Simulation summary

triclinic C14H15N5S2 (P-1) was studied in r²SCAN+rVV10, where its calculated band gap equals 2.13 eV.
Within r²SCAN, tetragonal strontium magnesium palladium phosphide (SrMgPd5P2) (P4/mmm) is found to have a calculated band gap of 0.00 eV.
When La0.75Y0.25 (alloy, dhcp, P63/mmc) is measured, the band gap is 0 eV (a metal, no gap). orthorhombic La3Y intermetallic (Cmmm) was studied in r²SCAN, where its calculated band gap equals 0.00 eV.
In experiments on BiCuS2 (Pnma), the band gap is 1.65 eV (approximate value). Within HSE06, BiCuS2 (Pnma) is found to have a calculated band gap of 1.30 eV.
cubic strontium osmium hydride (Sr2OsH6) (Fm-3m) was studied in r²SCAN, where its calculated band gap equals 2.78 eV.
Measurements on MnPS3 (monoclinic, C2/m) find a band gap of 3.0 eV. Within r²SCAN+rVV10, rhombohedral MnPS3 (manganese thiophosphate) (R-3) is found to have a calculated band gap of 1.99 eV.
Ca3CoO6 (C2) was studied in HSE06, where its calculated band gap equals 1.56 eV.
Within HSE06, orthorhombic Cu2GeSeS2 (Imm2) is found to have a calculated band gap of 0.69 eV.
As measured, Cu2InGaTe4 (alloy, I-42d) has a band gap of 1.27 eV (film, optical absorption). tetragonal copper indium gallium telluride (Cu2InGaTe4) (I-42m) was studied in HSE06, where its calculated band gap equals 0.83 eV.
orthorhombic Sr3Zn4Sn4 intermetallic (Immm) was studied in r²SCAN, where its calculated band gap equals 0.00 eV.
Within HSE06, orthorhombic rubidium manganese zirconium fluoride (RbMnZrF7) (Cmcm) is found to have a calculated band gap of 6.01 eV.
Measurements on BaGa2Sb2 (orthorhombic, Pnma) find a band gap of 0.35 eV (approximate). rhombohedral barium gallium antimonide (BaGa2Sb2) (R-3m) was studied in HSE06, where its calculated band gap equals 0.00 eV.
cubic platinum silicide (PtSi64) (P-43m) was studied in HSE06, where its calculated band gap equals 0.72 eV.
Within HSE06, orthorhombic lithium platinum sulfide (Li2PtS2) (Immm) is found to have a calculated band gap of 1.66 eV.
orthorhombic thallium cadmium aluminum fluoride (TlCdAlF6) (Imma) was studied in r²SCAN, where its calculated band gap equals 5.13 eV.
Within r²SCAN, cubic CaRh4In intermetallic (F-43m) is found to have a calculated band gap of 0.00 eV.
monoclinic sodium lanthanum neptunium oxide (Na2LaNpO6) (P2_1/c) was studied in HSE06, where its calculated band gap equals 3.14 eV.
orthorhombic rubidium nickel protactinium selenide (RbNiPaSe3) (Cmcm) was studied in r²SCAN+rVV10, where its calculated band gap equals 0.53 eV.
triclinic Ti2ON2 (P1) was studied in HSE06, where its calculated band gap equals 2.01 eV.
TiTe5 (Cm) was studied in HSE06, where its calculated band gap equals 0.42 eV.
Experiment gives BiSeI (Pnma) a band gap of 1.29 eV (powder, diffuse reflectance). monoclinic BiSeI (bismuth selenide iodide) (P2_1/m) was studied in HSE06, where its calculated band gap equals 1.89 eV.
tetragonal La15YIn4 intermetallic (P4/mmm) was studied in r²SCAN, where its calculated band gap equals 0.00 eV.
Within r²SCAN+rVV10, tetragonal lanthanum bismuth antimonide (La5Bi4Sb) (I4/m) is found to have a calculated band gap of 0.00 eV.
C8H9N3 (P21/c) was studied in HSE06, where its calculated band gap equals 3.81 eV.